DFT results

[LAK] L10 CoPt (space group No. 123), uniaxial strain ∥ [110]: +1.2%: density of states within about 0.2 eV of the Fermi level = 0.761 states/eV per atom, mean Fermi velocity = 4.596 10⁵ m/s, spin polarisation near the Fermi level = -64.02 %, largest spin moment on one atom = 2.290 μB, energy relative to the unstrained cell = -0.958 meV/atom, uniaxial stress, positive in tension = -0.663 GPa [expt.: CoPt (P4/mmm): ordered moment 1.7 μB (for Co, on a powder)]
[AM05] Pb3Se4 (space group No. 12): density of states within about 0.2 eV of the Fermi level = 0.547 states/eV per atom
[LAK] VPd2Au (space group No. 123), at the lattice parameters of VPd2Cu: density of states within about 0.2 eV of the Fermi level = 0.787 states/eV per atom, mean Fermi velocity = 3.932 10⁵ m/s
[LDA (VWN)] CoPtW2P4 (space group P-3m1), on the lattice of CoNiW2P4: density of states within about 0.2 eV of the Fermi level = 0.298 states/eV per atom
[PBEsol] Al2Sc2Zr (space group No. 139): density of states within about 0.2 eV of the Fermi level = 0.938 states/eV per atom, shear modulus (Hill average) = 37.91 GPa, Young's modulus (Hill average) = 97.86 GPa, elastic constant C11 = 126.5 GPa, elastic constant C12 = 35.36 GPa, elastic constant C13 = 66.55 GPa
[PBEsol] MoGe (space group Pm-3m): density of states within about 0.2 eV of the Fermi level = 1.231 states/eV per atom
[HSE03] YOs (space group No. 194): density of states within about 0.2 eV of the Fermi level = 0.378 states/eV per atom, mean Fermi velocity = 7.310 10⁵ m/s
[OFR2] HgSnBiAs (space group I212121): density of states within about 0.2 eV of the Fermi level = 0.122 states/eV per atom
[revTPSS] Cr4Ru (space group No. 87), biaxial ε_∥ = -2%, (001) plane: density of states within about 0.2 eV of the Fermi level = 1.115 states/eV per atom
[mBEEF] Ga2AlN2As (space group Imm2): density of states within about 0.2 eV of the Fermi level = 0.028 states/eV per atom
[optB86b-vdW] SrCdZn2Si2 (space group No. 164): density of states within about 0.2 eV of the Fermi level = 0.223 states/eV per atom
[N12] LaZnGa (space group No. 44): density of states within about 0.2 eV of the Fermi level = 0.535 states/eV per atom
[r²SCAN] PdNiO2 (space group R-3m), +1% biaxial strain in the (0001) plane, other dimensions held: density of states within about 0.2 eV of the Fermi level = 0.595 states/eV per atom, mean Fermi velocity = 3.051 10⁵ m/s, energy relative to the unstrained cell = 2.642 meV/atom, mean in-plane stress, positive in tension = 3.893 GPa
[LDA] Cd5Se3Te2 (space group C2/m): density of states within about 0.2 eV of the Fermi level = 0.267 states/eV per atom
[r²SCAN] Al8Si (space group No. 139): density of states within about 0.2 eV of the Fermi level = 0.383 states/eV per atom
[vdW-DF2] WAlO4 (space group No. 65), uniaxial strain ∥ [001]: -4.5%: density of states within about 0.2 eV of the Fermi level = 0.222 states/eV per atom, energy relative to the unstrained cell = 23.56 meV/atom, uniaxial stress, positive in tension = -16.31 GPa
[PBEsol] BaCaCu (space group No. 129), at the lattice parameters of BaCaZn: density of states within about 0.2 eV of the Fermi level = 0.983 states/eV per atom, Drude plasma energy (mean over directions) = 3.417 eV, Drude plasma energy (in the basal plane) = 3.486 eV, Drude plasma energy (along c) = 3.273 eV, resistivity times mean free path, ρλ (mean over directions) = 17.93 10⁻¹⁶ Ω m², resistivity times mean free path, ρλ (in the basal plane) = 16.67 10⁻¹⁶ Ω m²
[HISS] HfPd6Zn (space group No. 123): density of states within about 0.2 eV of the Fermi level = 0.355 states/eV per atom
[MGGAC] ScLaAgCu (space group No. 216): density of states within about 0.2 eV of the Fermi level = 0.857 states/eV per atom
[AM05] GeSi7C2 (space group No. 160), biaxially strained by -3% in the (0001) plane, cell otherwise fixed: density of states within about 0.2 eV of the Fermi level = 0.164 states/eV per atom
[HSEsol+SOC] BaCaMg (space group P4/nmm): density of states within about 0.2 eV of the Fermi level = 0.872 states/eV per atom
[r²SCAN] NbMo2Si6 (space group No. 21), biaxially strained by +2% in the (001) plane, cell otherwise fixed: density of states within about 0.2 eV of the Fermi level = 0.275 states/eV per atom, energy relative to the unstrained cell = 15.65 meV/atom, mean in-plane stress, positive in tension = 8.632 GPa
[rSCAN] Nb6RuAu (space group No. 200): density of states within about 0.2 eV of the Fermi level = 0.719 states/eV per atom
[r²SCAN+SOC] V4Mo (space group No. 166), at p = 16 GPa: density of states within about 0.2 eV of the Fermi level = 1.239 states/eV per atom
[MS-B86bl] Ti2WPt (space group Fm-3m) (remark: doubtful): density of states within about 0.2 eV of the Fermi level = 0.245 states/eV per atom
[HSE06] ReB2-type RuB2 (space group P63/mmc), +1% uniaxial strain along [0001]: density of states within about 0.2 eV of the Fermi level = 0.212 states/eV per atom, energy relative to the unstrained cell = 2.450 meV/atom, uniaxial stress, positive in tension = 8.447 GPa
[r²SCAN-L] Sr2IrO3 (space group No. 71), at the lattice parameters of Ba2IrO3: density of states within about 0.2 eV of the Fermi level = 0.297 states/eV per atom
[rMS-RPBEl] WMoSi2 (space group No. 44), at the lattice parameters of WTiSi2: density of states within about 0.2 eV of the Fermi level = 0.764 states/eV per atom, mean Fermi velocity = 5.131 10⁵ m/s
[r²SCAN+SOC] Nb3RuCN3 (space group Pm), on the lattice of Mo3RuCN3: density of states within about 0.2 eV of the Fermi level = 0.310 states/eV per atom
[r²SCAN] HfZr2N (space group Immm): density of states within about 0.2 eV of the Fermi level = 0.470 states/eV per atom, mean Fermi velocity = 4.114 10⁵ m/s
[r²SCAN] SrLa (space group No. 187): density of states within about 0.2 eV of the Fermi level = 1.679 states/eV per atom, mean Fermi velocity = 2.314 10⁵ m/s, Drude plasma energy (mean over directions) = 2.496 eV, Drude plasma energy (in the basal plane) = 2.097 eV, Drude plasma energy (along c) = 3.147 eV, resistivity times mean free path, ρλ (mean over directions) = 20.18 10⁻¹⁶ Ω m²
[r²SCAN] Pb3Ge5 (space group Amm2), on the lattice of Sn3Ge5: density of states within about 0.2 eV of the Fermi level = 0.132 states/eV per atom